Computed values

compound; symmetry; system; theory; remark; result; measured
Bi2O2Te (bismuth oxytelluride); I4/mmm; selenium on the tellurium site, substituted fraction x = 1/5; HSE06 hybrid DFT; doubtful: it includes the strain energy of another functional's geometry; ΔE_sub -0.29 eV; -
M-dysprosium niobate; -; (010) facet, 5.5 Å slab; mBEEF; -; electron affinity (EA) 6.21 eV; -
InRuZr; Cmcm; (010) facet, 11.8 Å slab; r2SCAN+SOC; -; density of electronic states g(E) within roughly 0.2 eV on either side of the Fermi level 0.801 states/eV per atom; -
FSeTe; P-1; sheet, 3-layer; rVV10; -; energy of cleavage 0.47 J/m2; -
Hf2NbTe6; -; neutral tellurium vacancy (next to 3 Hf) in a sheet, 27 atoms/cell; r2SCAN+D3(BJ)-ATM; -; WF 4.84 eV; -
Pd6AlSn2; P-62m; -; SevenNet-0 (machine-learned potential); doubtful: it relaxed to a cell whose proportions differ from the given one's by over 8%; bulk modulus B 138 GPa; -
NbPtSi; Pnma; (110) facet, 9.8 Å slab; r2SCAN meta-GGA; -; computed VBM–CBM gap 0.00 eV; -
RhV8; I4/mmm; hafnium on the vanadium site (next to 8 V), substituted fraction x = 1/24; r2SCAN+rVV10; -; ΔE_sub 0.97 eV; -
BiC2GeHf4; P-6m2; -; PET-OMAD-S (machine-learned potential); -; V/N 16.6 Å3/atom; -
YFeO3 orthoferrite; -; -; PET-OMat-S (machine-learned potential); -; V/N 11.6 Å3/atom; volume = 11.19 Å³/atom (diffraction)
AlAs3Ga4Sb2; R3m; (11-20) facet, 8.3 Å slab; DFT (PBEsol); -; specific surface energy 0.57 J/m2; -
Al3In4N7; I-4m2; -; r2SCAN meta-GGA; -; "unit-cell edge length a 3.324 Å; unit-cell edge length c 33.34 Å"; -
B4La2Rh5; Fmmm; cobalt on the rhodium site (site 1 of 3), substituted fraction x = 1/15; r2SCAN+rVV10; -; ΔE_sub 1.19 eV; -
Au6CaZn6; P6/mmm; -; HSE06 hybrid DFT; -; density of electronic states g(E) within roughly 0.4 eV on either side of the Fermi level 0.298 states/eV per atom; -
FeO6Sb2; P42/mnm; (100) facet, 4.7 Å slab; N12; -; "density of electronic states g(E) within roughly 0.2 eV on either side of the Fermi level 0.205 states/eV per atom; spin polarisation in the vicinity of the Fermi level -62.03 %; maximum site-projected spin moment 3.539 μB"; -
Y3Sn3Ge; Cmcm; -; SG4; -; V/N 25.3 Å3/atom; -
AlCu3Ni4; I4/mmm; -; DFT (PBEsol); without LO-TO splitting; maximum zone-center phonon frequency (no LO-TO splitting) 333 cm-1; -
Cd3MgSTe3; R3m; (11-20) facet, 11.2 Å slab; SCAN+rVV10; -; electron affinity (EA) 3.97 eV; -
Si6CSn4Ge; P1; -; DFT (PBEsol); -; V/N 22.2 Å3/atom; -
Rh3Cu; R-3m; (10-10) surface, 7.7 Å film; vdW-DF-C09; -; WF 4.85 eV; -
BiNbO4; I41/a; -; MACE-MPA-0 (machine-learned potential); without LO-TO splitting; maximum zone-center phonon frequency (no LO-TO splitting) 722 cm-1; BiNbO4 (Pnna): highest zone-centre phonon = 894 cm⁻¹ (powder, Raman scattering at room temperature)
Pb3SSe2; C2/c; -; SevenNet-l3i5 (machine-learned potential); without LO-TO splitting; maximum zone-center phonon frequency (no LO-TO splitting) 171 cm-1; -
Al2O5V; Cmcm; (001) facet, 9.6 Å slab; HSE06 hybrid DFT; doubtful: it includes the strain energy of another functional's geometry; specific surface energy 0.87 J/m2; -
Ba6NiCu; P-31c; (11-20) surface, 7.6 Å film; SG4; -; density of electronic states g(E) within roughly 0.2 eV on either side of the Fermi level 1.040 states/eV per atom; -
Heusler GeLiNi2; Fm-3m; copper on the nickel site, substituted fraction x = 1/16; r2SCAN-L; -; density of electronic states g(E) within roughly 0.4 eV on either side of the Fermi level 0.572 states/eV per atom; -
GaIn7P6Sb2; Cm; -; HSE06 hybrid DFT; -; "computed largest eigenvalue gap in the neighborhood of the Fermi level 0.962 eV; computed highest occupied to lowest unoccupied eigenvalue gap 0.962 eV"; -
GaLaNi2; R-3m; (10-10) facet, 12.0 Å slab; HSE06 hybrid DFT; -; computed VBM–CBM gap 0.00 eV; -
PtCo3Ge4; Pm; -; r2SCAN meta-GGA; -; ΔHf -0.20 eV per atom; -
W3Mo5; Im-3m; neutral Mo vacancy (next to 8 Mo), 32-atom cell; r2SCAN meta-GGA; -; density of electronic states g(E) within roughly 0.4 eV on either side of the Fermi level 0.529 states/eV per atom; -
As2Nb5P4Ta; Cm; neutral tantalum antisite on the niobium site (site 4 of 5), 36 atoms/cell; HSE06 hybrid DFT; -; density of electronic states g(E) within roughly 0.4 eV on either side of the Fermi level 0.149 states/eV per atom; -
YAg2GaAl; P4/nmm; -; PET-OMAD-S (machine-learned potential); -; ΔHf -0.40 eV per atom; -
Y2ScN3; Cmc21; neutral Y vacancy, 36-atom cell, from the pure elements; AM05; doubtful: it includes the strain energy of another functional's geometry; ΔEf 8.82 eV; -